Calculated properties

ordered Sn₀.₅Si₀.₅O₂ (space group P2₁) by PBEsol → average electron effective mass 0.58 mₑ
TiWSe₂ (space group P-3m1) by PBE → formation energy per atom -0.3 eV/atom
ordered In₀.₄Ga₀.₄Al₀.₂P (space group C2), C2 site ordering by PBEsol (remark: doubtful: it relaxed to a cell whose proportions differ from the given one's by over 8%) → formation energy per atom -0.3 eV/atom
CuPt-ordered InGaP2 (space group R3m), +1% biaxial strain in the (0001) plane by LDA → cell volume per atom 23 Å³/atom
PbSiP₂ (space group P3m1) by LDA (remark: doubtful: the gap is so narrow that the bands may be crossed or inverted) → calculated energy gap 0.0 eV
β-brass (CuZn) (space group Pm-3m) by revPBE → cell volume per atom 13 Å³/atom [experimental value: volume 12.77 Å³/atom (diffraction)]
TaWSe₄ (space group P-6m2) by PBE+D3(BJ) → formation energy per atom -0.7 eV/atom
HfTiNbN₃ (space group Cmmm) by PBE (remark: doubtful: it includes the strain energy of another functional's geometry) → total energy with respect to the I4mm-ordered phase 9.443 meV per atom
SnSi2O6 (space group C2) by PBEsol → cell volume per atom 14 Å³/atom
2H-SnS2 (space group P-3m1) by HSEsol → calculated lowest direct bandgap 2.605 eV [experimental value: smallest direct gap 2.88 eV (CdI2 type (C6), direct transition, optical absorption)]
MnPS3 (space group C2/m), +3.6% shear strain between [010] and [100] by rev-vdW-DF2 → average nearest-neighbor distance 2.143 Å, shortest Mn–neighbor distance in the first coordination shell 2.548 Å, distance from manganese to the furthest atom in its first coordination sphere 2.594 Å
Sc₂LuAlO₆ (space group R3) by LDA (remark: doubtful) → hole effective mass (harmonic mean over directions) 2.846 mₑ